Calculated properties

When MnCoOS (Cm) (-1% uniaxial strain along [010]) is calculated with PBE, the lattice constant a is 5.966 Å, the lattice constant b is 3.260 Å, the lattice constant c is 5.636 Å, the density is 4.934 g/cm³, the mean distance to the nearest neighbour is 2.007 Å and the shortest distance from Mn to its first shell of neighbours is 1.995 Å.
We ran PBEsol on CuLiSb (P63mc, No. 186) and found that its formation energy is -0.3 eV per atom.
When CoTi (Pm-3m, No. 221) (under 12 GPa) is calculated with RPBE, the volume is 13 Å³ per atom.
We ran PET-OMat-S (machine-learned potential) on CuAl2 (I4/mmm) and found that its volume is 15 Å³ per atom. In the lab, CuAl2 (I4/mcm) shows a volume of 14.96 Å³/atom (diffraction).
We ran PBE on CuAu-ordered AlGaN2 and found that its bulk modulus is 183 GPa.
We ran PET-OMat-S (machine-learned potential) on AgAu4Sn (P-6m2) and found that its volume is 19 Å³ per atom.
When Ni4Rh (R-3m, No. 166) is calculated with PET-OMat-S (machine-learned potential), the elastic constant C44 is 91.75 GPa.
When AlGa2BN4 (R3m, No. 160) is calculated with LDA, the theoretical smallest direct gap is 3.094 eV.
When In3ScO6 (R3, No. 146) (under biaxial strain of -1.5% in the (0001) plane) is calculated with PET-OMat-S (machine-learned potential), the volume is 13 Å³ per atom.
When MoPt (P4/mmm) is calculated with PBE (remark: without LO-TO splitting), the highest zone-center phonon frequency is 185 cm⁻¹.
When Fe5Co3Pt2 (P4/mmm) is calculated with PBEsol (remark: doubtful: it includes the strain energy of another functional's geometry), the formation energy is -0.1 eV per atom.
We ran PET-OMat-S (machine-learned potential) on Cu3Ru (Cmmm, No. 65) and found that its formation energy is 0.2 eV per atom.
When AlTaO4 (aluminum tantalate) (Pbcn, No. 60) is calculated with PBEsol, the lattice constant a is 4.474 Å, the lattice constant b is 11.30 Å, the lattice constant c is 4.767 Å, the density is 7.495 g/cm³, the mean distance to the nearest neighbour is 1.891 Å and the shortest distance from Ta to its first shell of neighbours is 1.919 Å. When it is measured, a = 4.473, b = 11.308, c = 4.775 Å (diffraction, on the paper's own axes) and the density is 7.47 g/cm³ (alumotantite).
We ran rev-vdW-DF2 on MoSeO6 (Pmn21, No. 31) and found that its density is 3.901 g/cm³, its mean distance to the nearest neighbour is 1.729 Å, its lattice constant a is 3.307 Å, its lattice constant b is 17.44 Å, its lattice constant c is 3.999 Å and its mean distance from the Se site to its 5 nearest neighbours is 2.090 Å.
We ran rev-vdW-DF2 on Mo3WO12 (Pm, No. 6) (ε_biax = +1.5% in the (001) plane, all other strains zero) and found that its energy relative to the unstrained cell is 4.384 meV/atom and its mean in-plane stress, positive in tension is 3.950 GPa.
When Ge2STe (Cm, No. 8) (uniaxial strain ∥ [010]: -3%) is calculated with PBEsol (remark: doubtful: the gap is so narrow that the bands may be crossed or inverted), the theoretical band gap is 0.1 eV.
We ran MACE-MPA-0 (machine-learned potential) on h-boron nitride (initialized in the P63/mmc phase) (remark: doubtful: it includes the strain energy of another functional's geometry) and found that its energy relative to the P-6m2 structure is 2.36 meV/atom.
When Pb2SnFe6Si3 (P3m1, No. 156) is calculated with PBE, the formation energy is 0.0 eV per atom.
We ran PBE on CdZn4S5 (R3m) and found that its hole mass (harmonic mean over directions) is 0.566 m_e.
When WTaCSi (R3m) is calculated with WC, the theoretical band gap is 0.0 eV.
When NiPt (P-6m2) (+3.6% uniaxial strain along [0001], other dimensions held) is calculated with MEAM (force field), the energy relative to the unstrained cell is 15.41 meV/atom and the uniaxial stress, positive in tension is 9.861 GPa.
We ran PBE on AlInZn4O7 (P63/mmc, No. 194) and found that its bulk modulus is 145 GPa.
We ran PBE on L12 LaPd3 (Pm-3m) and found that its lowest optical phonon at the zone centre (negative if imaginary) is 92.64 cm⁻¹.
When Zn2CdMg3O6 (P3m1, No. 156) (uniaxial strain ∥ [11-20]: -1%) is calculated with SevenNet-l3i5 (machine-learned potential), the energy relative to the unstrained cell is 0.431 meV/atom and the uniaxial stress, positive in tension is -1.057 GPa.
When BaTiO3 (Amm2) (-2.4% biaxial strain in the (001) plane, other dimensions held) is calculated with PBE0 (remark: doubtful: the step to a band edge, which was taken from another method's bands, may not hold here), the theoretical band gap is 4.1 eV. Measurements on unstrained BaTiO3 (P4mm) find a band gap of 3.05 eV (approximate value).
When a freestanding sheet of SnS (tin monosulfide) (lattice fixed to that of SnSe) is calculated with PBE (remark: doubtful: a control may not isolate what it is meant to, or may not be quite as described), the ionization potential is 5.0 eV.
We ran HSE06@PBE on GeSi3O8 (C2/m, No. 12) (+2% [001] uniaxial strain, lateral dimensions fixed) and found that its theoretical smallest direct gap is 5.984 eV.
We ran GLLB-SC on Zn2CdMgS4 (P3m1, No. 156) and found that its hole mass (harmonic mean over directions) is 0.625 m_e.
We ran PBE on HfSiO4 (F-43m) and found that its volume is 23 Å³ per atom. Experimentally, HfSiO4 (I41/amd) has a volume of 10.73 Å³/atom (diffraction).
When tetragonal zirconia (uniaxial strain ∥ [100]: -1%) is calculated with PBEsol (remark: without LO-TO splitting), the highest zone-center phonon frequency is 645 cm⁻¹. In the lab, unstrained ZrO2 (tetragonal, P42/nmc) shows a highest zone-centre phonon of 648 cm⁻¹ (powder, Raman spectroscopy).
When LiH2N (Fddd, No. 70) is calculated with PBE+D3, the volume is 8 Å³ per atom. Experimentally, LiH2N (I-4) has a volume of 8.15 Å³/atom (diffraction).
We ran PBEsol on Sr2RuSnO6 (I4/m) (remark: doubtful) and found that its largest spin moment on one atom is 1.055 μB.